Simulation summary

crystal, space group, system, theory, remark, result, experiment
GaAl5AsP5, Pmm2, -, GGA-PBE, -, hole effective mass (harmonic mean over directions) 0.334 m0; alloy formation enthalpy from the Pmm2 parent compounds GaAl₅As₆ and GaAl₅P₆ 5.298 meV atom⁻¹, -
ZB gallium monoarsenide, -, -, GGA-PBEsol, -, calculated E_gap (HOMO-LUMO) 0.015 eV, -
In₂NP, P3m1, -, WC, -, enthalpy of formation 0.01 eV/atom, -
stannite copper cobalt tin sulphide, -, "neutral vacant Sn site (VSn), 32-atom cell", r²SCAN, "doubtful: the moment doesn't fit the electron count, so bands are partly filled on this k-mesh", net spin magnetization integrated over the cell 2.296 Bohr magnetons; largest local magnetic moment (spin contribution) 2.077 Bohr magnetons, -
phenacite-type trigermanium tetranitride, -, "neutral vacant Ge site (VGe), 28-atom cell", r2SCAN+D3(BJ), -, net spin magnetization integrated over the cell 4 Bohr magnetons; largest local magnetic moment (spin contribution) 0.685 Bohr magnetons, -
PbO, Pmn21, "sheet, 1 layer", LDA, doubtful, hole effective mass (harmonic mean over directions) 0.571 m0, -
cubic disilver oxide, -, "(1 1 1) surface plane, 10.7 Å film", LDA, -, EA 4.83 eV, -
CsSbF6, R-3, -, r²SCAN, doubtful, mean atomic volume 17.8 Å³/atom, volume 18.62 Å³/atom (diffraction)
Al5P4Sb, Imm2, -, GGA-PBE, -, enthalpy of formation -0.50 eV/atom, -
FeB4, -, "(010) film, about 8 Å thick, with Ga for the outermost B", GGA-PBEsol, -, net magnetization 0.09 μ_B/atom, -
fluorite ceric oxide, -, "La dopant on a Ce site (LaCe), 25% La", AM05, "doubtful: the moment doesn't fit the electron count, so bands are partly filled on this k-mesh", net spin magnetization integrated over the cell 0.808 Bohr magnetons; largest local magnetic moment (spin contribution) 0.105 Bohr magnetons, -
ordered Ga₀.₅Al₁.₅O₃, R3, "Sn dopant on an Al site (SnAl) (site 2 of 3), 16.7% Sn", PBE+D3(BJ), "doubtful: the moment doesn't fit the electron count, so bands are partly filled on this k-mesh", net spin magnetization integrated over the cell 0.533 Bohr magnetons; largest local magnetic moment (spin contribution) 0.352 Bohr magnetons, -
scandium indium nitride (Sc₂InN₃), -, "(001) surface slab, about 10 Å thick ({110} on the underlying cubic axes), with Y for the outermost Sc", HSE, -, calculated band-gap energy 1.31 eV, -
tantalum niobium carbide (Ta₂NbC₃), P-3m1, -, WC, -, density of states N(E) averaged over approximately E_F ± 0.4 eV 0.337 states/eV per atom, -
Si2CGe, R3m, "neutral C vacancy, 28-atom cell", r²SCAN, -, average displacement of first-nearest-neighbor atoms away from the defect site -0.248 Å; greatest distance moved by any host atom 1.483 Å, -
ε-diindium trisulfide, -, "(10-11) surface plane, 8.2 Å film", PBE+D3, -, calculated minimum direct band gap 1.449 eV, "bulk In2S3 (β, I41/amd): smallest direct gap 2.03 eV (300 K, optical)"
Zn3PbSn2As5P, I212121, -, PET-MAD-S 1.6 (machine-learned potential), -, mean atomic volume 25.3 Å³/atom, -
ordered Sb₂Se₀.₅STe₁.₅, P1, -, LDA, doubtful: it includes the strain energy of another functional's geometry, enthalpy of formation -0.15 eV/atom, -
manganese platinum selenide (MnPtSe₄), -, 2D sheet, LDA, -, VBM depth below vacuum 5.59 eV, -
LaI₃ (lanthanum(III) iodide), R-3, "2D sheet, 2 layers", r2SCAN+D3(BJ), -, average nearest-neighbor distance 3.174 Å; thickness excluding van der Waals radii 10.70 Å; average interlayer spacing 7.072 Å, -
hafnium tantalum niobium nitride (HfTaNb₄N₆), Amm2, "neutral vacant Nb site (VNb) (site 2 of 4), 24-atom cell", GGA-PBEsol, -, average displacement of first-nearest-neighbor atoms away from the defect site 0.074 Å; greatest distance moved by any host atom 0.094 Å, -
ordered Ga₀.₂₅Al₀.₇₅Sb₀.₂₅As₀.₇₅, Pm, -, HSE, doubtful: it includes the strain energy of another functional's geometry, alloy formation enthalpy from the Pm parent compounds GaAl₃Sb₄ and GaAl₃As₄ 27.40 meV atom⁻¹, -
SrN₂ (strontium pernitride), I4/mmm, "neutral interstitial H (Hᵢ), 24-atom cell", r2SCAN+D3(BJ), -, density of states N(E) averaged over approximately E_F ± 0.4 eV 0.495 states/eV per atom, -
intermetallic CoPd₃, Pm-3m, "(1 1 1) surface plane, 6.7 Å film", LDA (VWN), -, calculated band-gap energy 0.00 eV, -
In (indium metal), I4/mmm, "(1 0 0) surface plane, 16.8 Å film", r2SCAN+SOC, -, electron work function 3.97 eV, In (I4/mmm): work function 4.12 eV
TaWMo2S8, Pmm2, "neutral W-on-S antisite (next to 1 Mo and 2 W), 24-atom cell", r2SCAN+rVV10, -, average displacement of first-nearest-neighbor atoms away from the defect site -0.223 Å; greatest distance moved by any host atom 0.339 Å, -
intermetallic CoPdNi, I4mm, "(1 1 0) surface plane, 7.3 Å film", GGA-PBE, doubtful: it includes the strain energy of another functional's geometry, surface formation energy 2.07 J/m2, -
intermetallic Zr₂Ga, I4/mcm, -, LDA, -, density of states N(E) averaged over approximately E_F ± 0.4 eV 1.022 states/eV per atom, -
ordered InTe₀.₁₂₅S₀.₁₂₅Se₀.₇₅, Cm, "neutral native Te interstitial (Teᵢ), 32-atom cell, from the pure elements", LDA, doubtful: it includes the strain energy of another functional's geometry, energy of formation 1.18 eV, -
ScSi₂TaO₈, I-4m2, "Ge dopant on a Si site (GeSi) (site 1 of 2), 1 in 6", r²SCAN, -, substitution energy 4.01 eV, -
wurtzite aluminium antimonide, -, "(11-20) surface plane, 13.1 Å film", HSE06@PBE, -, calculated minimum direct band gap 1.720 eV, bulk AlSb (F-43m): smallest direct gap 2.15 eV
fergusonite yttrium orthoniobate, C2/c, "neutral vacant Y site (VY), 24-atom cell, from the pure elements", MACE-MPA-0+D3(BJ) (machine-learned potential), -, energy of formation 14.72 eV, -